DFT results

crystal & symmetry & case & theory & calculated band gap [eV] & experimental value \\
\hline
V4Au3 & P6/mmm & - & HISS & 0.00 & - \\
Lu$_3$C & Immm & - & r2SCAN & 0.00 & - \\
BiO$_2$ (bismuth dioxide) & C2/c & ε_[100] = -0.8%, uniaxial & DD-RSH-CAM & 2.90 & unstrained BiO2 (C2/c): band gap 2.0 eV (powder) \\
MnP (manganese phosphide) & Cmcm & - & rev-vdW-DF2 & 0.00 & MnP (Pnma): band gap 0 eV (a metal, no gap) \\
Y$_2$Ni$_2$Si & Immm & at the lattice parameters of Sc$_2$Ni$_2$Si & HSE06 & 0.00 & - \\
In$_2$Al$_3$As$_5$ & I$\bar{4}$m2 & - & r2SCAN+D3(BJ)+SOC & 1.31 & - \\
Mg$_2$CuGaSe$_4$ & I$\bar{4}$2m & ε_[110] = +0.8%, uniaxial & HSE06 & 2.20 & - \\
KS$_8$ & I$\bar{4}$m2 & - & HSE06 & 0.00 & - \\
Al$_3$B$_3$As$_4$Sb$_2$ & P3m1 & +1.5% biaxial strain in (0001), no Poisson relaxation & r2SCAN+SOC & 0.00 & - \\
MgCoGe & P4/nmm & (001) in-plane biaxial strain of +0.75% & PBEsol+DMFT & 0.00 & - \\
Mo$_2$N (dimolybdenum nitride) & P$\bar{3}$1m & at the lattice parameters of V$_2$N & SCAN+rVV10 & 0.00 & unstrained Mo2N (phase not stated): band gap 0 eV (a metal, no gap) \\
Zn8AgAu & P2/m & - & LDA & 0.00 & - \\
FeHCl$_6$ & C2/m & at a pressure of 2 GPa & LDA & 0.00 & - \\
BaAg$_2$SnS$_3$Se & P1 & - & PBEsol0 & 1.91 & - \\
Li$_2$SnO$_3$ (lithium stannate) & Cmmm & - & TPSS & 2.41 & - \\
SrMgAgAl$_2$ & Imm2 & - & HISS & 0.00 & - \\